Calculated properties

Q: What does EAM (force field) give for Co<sub>2</sub>Cu<sub>5</sub>Ni (P2/m)?
A: The bulk modulus is 130 GPa.

Q: What does r2SCAN+D3(BJ) give for arsenic dioxide (AsO<sub>2</sub>) (P2<sub>1</sub>)?
A: The average volume per atom is 14.8 A^3/atom.
In experiments on AsO2 (Pnma), the volume is 13.63 Å³/atom (diffraction).

Q: What does GGA-PBEsol give for MnNiIrPt (Pmmm)?
A: The ν<sub>VRH</sub> is 0.281, the longitudinal sound velocity v<sub>l</sub> (polycrystalline) is 5.245 km s⁻¹, the polycrystalline transverse sound velocity is 2.896 km s⁻¹ and the Debye temperature (elastic) is 409.5 K.

Task: estimate the PET-OMat-S (machine-learned potential) result for CrPdNi<sub>4</sub> (F-43m) (on the lattice of WPdNi4).
Answer: minimum optical phonon frequency ω<sub>min</sub> at the Γ point (imaginary modes negative) 49.23 cm⁻¹

Task: estimate the HSE result for Al<sub>4</sub>N<sub>3</sub>P (Pm) (-1.5% biaxial strain in the (001) plane).
Answer: lattice parameter a 5.207 Å, lattice constant b 3.225 Å, c 5.810 Å, density 3.080 g/cm^3, nearest-neighbor distance averaged over all atoms 1.929 Å and shortest Al–X distance (X in the first shell) 1.844 Å

Task: estimate the GGA-PBEsol result for La4Ru4Si3Ge (I4mm) (at 1.5 GPa).
Answer: average volume per atom 20.5 A^3/atom

Q: What does HSE give for AsP<sub>3</sub> (R3)?
A: The calculated band gap E<sub>g</sub> is 1.76 eV.

Task: estimate the r²SCAN result for In2Ti2O7 (C2/m) (-1% biaxial strain in the (001) plane).
Answer: calculated smallest direct gap 3.825 eV

Task: estimate the GGA-PBEsol result for Ba<sub>3</sub>Y (Cmmm).
Answer: average volume per atom 47.5 A^3/atom

Task: estimate the PET-MAD-S 1.6 (machine-learned potential) result for Bi2AsS (R-3m) (remark: doubtful: it relaxed to a cell whose proportions differ from the given one's by over 8%).
Answer: stiffness matrix element C44 34.20 GPa, ν<sub>VRH</sub> 0.346, longitudinal sound velocity v<sub>l</sub> (polycrystalline) 3.356 km s⁻¹, polycrystalline transverse sound velocity 1.629 km s⁻¹ and Debye temperature (elastic) 183.1 K

Q: What does GGA-PBEsol give for PdNi2Al (P4/mmm) (-1.5% uniaxial strain along [001], other dimensions held)?
A: The minimum optical phonon frequency ω<sub>min</sub> at the Γ point (imaginary modes negative) is 158.8 cm⁻¹.

Q: What does B3LYP give for Sr2Sn3O8 (C2/m)?
A: The bulk modulus is 108 GPa.